GGA-PBEsol predicts that SrBiNO$_{2}$ (I4/mcm) (pressure: 5 GPa) has a relative change in volume ΔV/V$_{0}$ of -4.139 %. GGA-PBE predicts that a two-dimensional structure of HfSn$_{2}$S$_{4}$Se$_{2}$ (both in-plane lattice constants changed by -2.4%) (remark: doubtful) has an E$_{vac}$ − E$_{VBM}$ of 6.2 eV. PW91 predicts that Si$_{8}$C$_{5}$Ge$_{3}$ (Pm) has a DOS near E$_{F}$ (about ±0.4 eV) of 0.186 states/eV per atom. As measured, WSe2 (1H monolayer, P63/mmc) has a hole mass of 0.42 m_e (monolayer, doped, scanning SET compressibility). PBE+D3(BJ) predicts that 2H-tungsten(IV) selenide (P6$_{3}$/mmc) (under +4.5% shear between [1$\bar{1}$00] and [0001]) has a harmonic mean of the directional hole effective masses of 0.826 m0, a strain energy of 2.749 meV/atom and a shear stress of 0.916 GPa. EAM (force field) predicts that CoAl$_{3}$ (Pm$\bar{3}$m) (-2.4% uniaxial deformation along [111]) has a strain energy of 3.544 meV/atom and a uniaxial normal stress (compression negative) of -3.321 GPa. Experiment gives CaF2 (Fm-3m) a smallest direct gap of 12.1 eV (far-UV reflectance). BLYP predicts that calcium difluoride (CaF$_{2}$) (Fm$\bar{3}$m) has a computed minimum direct energy gap of 7.254 eV. PBE+D3(BJ) predicts that ordered W$_{0.5}$Mo$_{0.5}$S$_{2}$ (P$\bar{6}$m2) (-2.4% (0001) biaxial strain) has a harmonic mean of the directional hole effective masses of 0.797 m0, a strain energy of 19.70 meV/atom and an average in-plane stress (tensile positive) of -7.707 GPa. GGA-PBE gives ordered VSe$_{0.5}$Te$_{1.5}$ (P$\bar{3}$m1) a magnetic moment per atom of 0.3 μ_B/atom. r2SCAN+D3(BJ) predicts that tetragonal barium titanium oxide (+1.6% (100) biaxial strain) has a strain energy of 4.618 meV/atom and an average in-plane stress (tensile positive) of 3.454 GPa. r2SCAN+rVV10 gives a sheet of GeSb2S4 (+1.2% uniaxial strain in its plane, at right angles to a shortest lattice vector) (remark: doubtful) an E$_{vac}$ − E$_{VBM}$ of 5.2 eV. PBE0 predicts that chlorine trifluoride (ClF$_{3}$) (Cmc2$_{1}$) has a computed band gap of 5.4 eV. GGA-PBE predicts that Sn$_{2}$CSiO$_{8}$ (C2) has a computed band gap of 2.4 eV.